First-principles data

When the neutral H<sub>i</sub> defect in TiGeSi in Fdd2, #43 (36-atom cell, chemical potentials of the pure elements) is calculated with DFT (r2SCAN), the formation energy E<sub>f</sub> is 0.5 eV.
When a Ga<sub>3</sub>AsSb<sub>2</sub>(11-20) slab in P3m1, #156 (4.3 Å thick film) is calculated with DFT-PBE, the ionization energy is 5.0 eV.
We ran DFT (r2SCAN) on a film with its surfaces parallel to the (11-20) planes of Ga<sub>2</sub>Y (~13 Å thick, outermost Ga replaced by Si) and found that its D(E) averaged from about 0.2 eV below to about 0.2 eV above E<sub>F</sub> is 0.424 states/eV per atom.
We ran DFT-PBEsol on PtAgCuZn in Pmm2 and found that its bulk modulus is 162 GPa.
When Ni<sub>3</sub>PdRu<sub>4</sub>Si<sub>4</sub> in Pm, #6 is calculated with DFT-PBEsol, the D(E) averaged from about 0.4 eV below to about 0.4 eV above E<sub>F</sub> is 0.720 states/eV per atom.
When ZnCd<sub>4</sub>MgS<sub>6</sub> in P3m1, #156 is calculated with DFT (r2SCAN), the computed largest spacing between adjacent energy levels near the Fermi level is 1.880 eV and the computed gap between the highest occupied and lowest unoccupied levels is 1.880 eV.
We ran DFT-PBEsol on an ordered Cs<sub>0.5</sub>K<sub>0.5</sub>F(110) slab in P4/mmm, #123 (5.7 Å thick film) and found that its CBM depth below vacuum is 0.8 eV.
When the neutral V<sub>Ag</sub> defect in chalcopyrite AlAgSe<sub>2</sub> (32-atom cell, chemical potentials of the pure elements) is calculated with PET-OMat-S (machine-learned potential), the formation energy E<sub>f</sub> is 0.3 eV.
We ran DFT (r2SCAN) on an AlNb<sub>2</sub>C MAX phase(10-10) slab in P6<sub>3</sub>/mmc, #194 (8.1 Å thick film) and found that its workfunction is 4.2 eV.
We ran DFT-PBEsol on the Ga<sub>As</sub> defect in CoMnNa<sub>2</sub>As<sub>2</sub> in P-4m2, #115 (substitution level 1/8) (remark: doubtful) and found that its unit-cell parameter a is 3.897 Å, its unit-cell parameter c is 6.990 Å, its average of the 4 shortest interatomic distances from the doping site is 2.407 Å and its relative change in volume per atom is 0.760 %.
When a 2D sheet of In<sub>6</sub>Se<sub>5</sub>S in Cm, #8 (layer count 2) is calculated with HSE06@PBE (remark: doubtful), the CBM depth below vacuum is 4.4 eV.
We ran PET-OMat-S (machine-learned potential) on TiSi<sub>4</sub>C<sub>5</sub> in R3m, #160 and found that its ΔE<sub>f</sub> is -0.2 eV per atom.
We ran DFT-PBE on the (11-20) surface of AuInSe2 in R3m (8.6 Å film) and found that its CBM depth below vacuum is 4.2 eV.
When HfSSe in C2/m, #12 is calculated with PBE+D3(BJ), the computed VBM–CBM gap is 0.4 eV.
When InSc<sub>2</sub>N<sub>3</sub> in P2<sub>1</sub>/m, #11 is calculated with DFT-PBEsol (remark: doubtful), the mean high-frequency relative permittivity is 9.355.
When the neutral Nb<sub>W</sub> defect in WNbSe<sub>4</sub> in P-6m2, #187 (24-atom cell, chemical potentials of the pure elements) is calculated with optB88-vdW (remark: doubtful: it includes the strain energy of another functional's geometry), the formation energy E<sub>f</sub> is -1.1 eV.
When the (110) surface of TaRu2Al in P4/mmm (8.7 Å film) is calculated with DFT (r2SCAN), the D(E) averaged from about 0.2 eV below to about 0.2 eV above E<sub>F</sub> is 0.521 states/eV per atom.
When the neutral V<sub>In</sub> defect in cubic InN (32-atom simulation cell) is calculated with vdW-DF-cx, the total spin moment m<sub>s</sub> of the cell is 3.074 Bohr magnetons and the largest local magnetic moment (spin contribution) is 0.640 Bohr magnetons.
We ran PET-OMat-S (machine-learned potential) on Sn<sub>2</sub>Nb in Fddd, #70 and found that its mean atomic volume is 23 Å³/atom. In experiments on it, the volume is 22.12 Å³/atom (diffraction).
When the (110) surface of GeNiSi in F-43m (7.9 Å film) is calculated with AM05, the D(E) averaged from about 0.2 eV below to about 0.2 eV above E<sub>F</sub> is 0.294 states/eV per atom.
We ran PW91 on Be3ZnSTeSe2 in Cm and found that its hole effective mass (harmonic mean over directions) is 0.357 m_0.
When ordered HfSe<sub>1.5</sub>S<sub>0.5</sub> in P-3m1, #164 is calculated with SevenNet-l3i5+D3(BJ) (machine-learned potential), the mean atomic volume is 24 Å³/atom.
We ran MACE-MPA-0+D3(BJ) (machine-learned potential) on a neutral O vacancy in ZnCdC2O6 in R-3 (40-atom cell, from the pure elements) and found that its formation energy E<sub>f</sub> is 4.8 eV.
When RbCsSBr<sub>3</sub>I<sub>3</sub> in R3m, #160 is calculated with PET-MAD-S 1.6 (machine-learned potential), the mean atomic volume is 37 Å³/atom.